Calculated properties

Task: estimate the r²SCAN result for LaScF₆ (C2, no. 5).
Answer: volume 12.9 Å³/atom

Task: estimate the r²SCAN result for MnScO₃ (Cc, no. 9).
Answer: volume 10.8 Å³/atom

Task: estimate the r2SCAN+U result for BiCoF₆ (P2/c, no. 13).
Answer: volume 12.8 Å³/atom

Task: estimate the r2SCANh result for BaCdO₂ (P3₁21, no. 152).
Answer: volume 19.5 Å³/atom
Measurements on BaCdO2 (Pnma) find a volume of 16.86 Å³/atom (diffraction).

Q: What does HSE give for cubic Rb₂SiF₆ (Fm3̄m, no. 225)?
A: The volume is 17.4 Å³/atom.

Q: What does r2SCANh give for monoclinic Li₂ZrO₃ (C2/c, no. 15)?
A: The volume is 10.1 Å³/atom.

Q: What does GGA-PBE give for K₂BeH₄ (P3̄m1, no. 164)?
A: The volume is 16.2 Å³/atom.

Task: estimate the r²SCAN result for UTa₄C₂N₃ (R3̄m, no. 166).
Answer: volume 11.5 Å³/atom

Task: estimate the r²SCAN result for U₂BC₂ (I4/mmm, no. 139).
Answer: volume 13.1 Å³/atom

Q: What does r2SCAN+U give for Cs₂V₂HBr₅ (Amm2, no. 38)?
A: The volume is 30.9 Å³/atom.

Q: What does r2SCAN+U give for FeNbF₆ (P1̄, no. 2)?
A: The volume is 14.3 Å³/atom.
As measured, it has a volume of 14.43 Å³/atom (diffraction).

Q: What does r2SCAN+rVV10 give for Mg₂CdSb₂ (P3m1, no. 156)?
A: The volume is 26.1 Å³/atom.

Task: estimate the r2SCAN+U result for Rb₂MoF₆ (Cmc2₁, no. 36).
Answer: volume 17.3 Å³/atom

Q: What does r2SCAN+U give for MnFe2O4 (C2/m)?
A: The volume is 11.1 Å³/atom.
Experimentally, MnFe2O4 (Fd-3m) has a volume of 10.96 Å³/atom (diffraction).

Q: What does GGA-PBE give for FeRu3Sn2 (P-3m1)?
A: The volume is 15.7 Å³/atom.

Task: estimate the r²SCAN result for LiBaBi (P2₁3, no. 198).
Answer: volume 36.6 Å³/atom